Calculated properties

(100)-oriented ZrSe2S surface (P21/m), Se-terminated, with Zr beneath by r2SCAN+rVV10 => outward relaxation of surface Se atoms relative to the slab center 0.05 Å
Mn(OH)Cl (Pnma), (100) surface, ending in OHCl over Mn, from the bulk band edges by DFT-HSE06 => ionization energy 6.91 eV
(10-11)-oriented Sc3HfAl8 surface (R3m), Sc-terminated, with 3 Al, Sc, Al and Hf beneath by DFT-r2SCAN => work function φ 3.77 eV
ilmenite-type NiTiO3 by r2SCAN+U => magnetic moment 0.00 μB/atom [lab value: saturation moment per atom = 0.446 μB (in a saturating field, 1.5 K, pulsed-field magnetisation)]
Ba2HfS4 (I4/mmm), (001) surface, ending in S over Ba, from the bulk band edges by r2SCAN+rVV10 => CBM depth below vacuum 3.48 eV
ordered Sc0.125Al0.875N (Cm), Al_N, site 4b at 0.03 0.26 0.18 by DFT-HSE06 (remark: further charges may be stable) => E(+3/+2) - E_VBM 2.63 eV, E_CBM - E(+3/+2) 2.75 eV, E(+2/+1) - E_VBM 3.08 eV, E_CBM - E(+2/+1) 2.30 eV, E(+1/0) - E_VBM 3.39 eV, E_CBM - E(+1/0) 1.99 eV
(001)-oriented Cu2ZnGaTe4 surface (I-42m), terminated by half a layer of Cu, with 2 Te beneath by r2SCAN+rVV10 => surface energy σ 0.55 J/m²
LiRuCl2F4 (P-421m) by DFT-HSE06 => calculated monolayer bandgap Eg 2.26 eV
CaGa2Se4 (I422), Li_Ca, in the growth that favours it most by r2SCAN+rVV10 with HSE06 band edges (remark: further charges may be stable) => E_form (EF at midgap) 0.10 eV
Sc0.938In0.062N (Fm-3m), random alloy by DFT-HSE06 => calculated band gap with SOC 1.21 eV, calculated minimum direct band gap over the sampled k-points 2.34 eV, calculated Eg bowing factor -3.41 eV
C11H16Cl3N5Pd (P-1), Br_Cl, site 2i at 0.28 0.17 0.53, in equilibrium with the phases into which the crystal would decompose by r2SCAN+rVV10 with HSE06 band edges => E_form (EF at midgap) -0.02 eV
C2H9BKN (P21/c), self-trapped hole (STH) by r2SCAN+rVV10 => self-trapping energy 0.76 eV, energy level above the valence band maximum 1.60 eV, lattice deformation energy 0.84 eV, hopping activation energy Ea 0.28 eV
LaRh0.233Pt0.767 (Cmcm), random solid solution by DFT-r2SCAN => mean atomic volume 24.9 Å³/atom
Cs2Mn3Te4 (Ibam), (010) surface, ending in Mn over CsTe2, from the bulk band edges by r2SCAN+rVV10 => CBM depth below vacuum 3.21 eV
(110)-oriented cubic LaAlO3 surface (Pm-3m), terminated by half a layer of O, with LaAlO beneath, from the bulk band edges by DFT-r2SCAN => CBM depth below vacuum 2.66 eV
Li2CaGeO4 (I-42m), F on O's site by DFT-HSE06 => E(+1/-1) - E_VBM 4.56 eV, E_CBM - E(+1/-1) 1.61 eV
SnSe2 (R-3m), (0001) surface, ending in Se over Sn, from the bulk band edges by DFT-HSE06 => CBM depth below vacuum 5.52 eV [lab value: SnSe2 (P-3m1): electron affinity = 5.18 eV (n-type)]
4H-SiC, Co_C, site 2a at 0 0 0.19, in the growth that favours it most by r2SCAN with HSE06 band edges => E_form (EF at midgap) 4.92 eV
rhombohedral YOF (R-3m), Fe_i by DD-RSH-CAM (remark: further charges may be stable) => zero-phonon line energy E_ZPL for capture of a hole by the defect with charge +1 5.14 eV, relaxation energy for hole capture in charge state +1 1.17 eV, mean phonon energy of the q → q + 1 hole-capture transition with q = +1 59 meV, Huang–Rhys factor S (lower bound, hole capture, q = +1) 19.7, classical barrier ΔEb for non-radiative hole capture in the +1 charge state 3.38 eV, emission maximum assuming radiative hole capture by a center of charge +1 3.97 eV
CuScS2 (P3m1), Mg_Sc, in the growth that favours it most by r2SCAN with HSE06 band edges => E_form (EF at midgap) -0.08 eV
Na2BeB2O5 (C2/c), interstitial Be by r2SCAN with HSE06 band edges => E(+2/0) - E_VBM 4.52 eV, E_CBM - E(+2/0) 2.24 eV, E(0/-1) - E_VBM 6.53 eV, E_CBM - E(0/-1) 0.23 eV
SnSiSe3 (P21/c), In on Sn's site, in the growth that favours it most by r2SCAN+rVV10 with HSE06 band edges => E_form (EF at midgap) 0.66 eV
BaLa2ZnS5 (I4/mcm), Li_Zn by DD-RSH-CAM => E(+1/-1) - E_VBM 0.49 eV, E_CBM - E(+1/-1) 2.14 eV
pyroxmangite (MnSiO3) (P-1), (01-1)-oriented surface, terminated by O (out of MnSiO4), with Mn, O, MnSiO3 (out of MnSiO4), O, MnSi, MnO2, 2 O, MnSi2O2, O, MnO3 and MnSi2 beneath, from the bulk band edges by DFT-HSE06 => ionization energy 6.86 eV
ScNiP (Pnma), V_Ni^{0}, Ni-rich by DFT-r2SCAN => unrelaxed formation energy E_f 1.19 eV, Δμ_tot 0.0 Bohr magnetons
C0.931Si0.069 (Fd-3m), random solid solution by DFT-r2SCAN => mean atomic volume 6.3 Å³/atom
wurtz-stannite Li2CdSnS4, Al_Sn by DFT-HSE06 => E(+1/-1) - E_VBM 1.03 eV, E_CBM - E(+1/-1) 2.03 eV
BiMn7O12 (Cm), (110) surface, ending in 2 O over O and, on the other side, ending in 2 O over Mn4O by DFT-r2SCAN => average surface formation energy 1.00 J/m², average of the principal surface stresses (mean of both faces, tension positive) 2.9 N/m
MgB2C2 (Pnnm), (110) surface, ending in B over C and B by DFT-r2SCAN => surface energy σ 2.30 J/m²
Nb2.5V2.5Se4 (I4/m), random alloy by DFT-r2SCAN => mean atomic volume 18.5 Å³/atom
(100)-oriented Sr2Pt2Ge surface (Fdd2), terminated by half a layer of Ge, with Sr beneath by DFT-r2SCAN => surface energy σ 0.89 J/m²
Sr5Ge2N6 (C2/c), V_N, site 8f at 0.22 0.07 0.44 by DFT-HSE06 => E(+3/+2) - E_VBM 0.56 eV, E_CBM - E(+3/+2) 1.95 eV, E(+2/+1) - E_VBM 0.74 eV, E_CBM - E(+2/+1) 1.77 eV, E(+1/0) - E_VBM 2.07 eV, E_CBM - E(+1/0) 0.44 eV